Ge(TeO3)2 [#147] was studied in DFT (PBE), where its average volume per atom equals 18.8 Å3/atom. As measured, Ge(TeO3)2 (P21/c) has a volume of 14.81 Å³/atom (293 K, diffraction). SrAc2P2 [#129] was studied in r2SCAN meta-GGA, where its average volume per atom equals 36.7 Å3/atom. W3Se4Br4 [#156] was studied in r2SCAN+rVV10, where its average volume per atom equals 23.7 Å3/atom. Within r2SCAN meta-GGA, TlCuZnS2 [#119] is found to have an average volume per atom of 20.2 Å3/atom.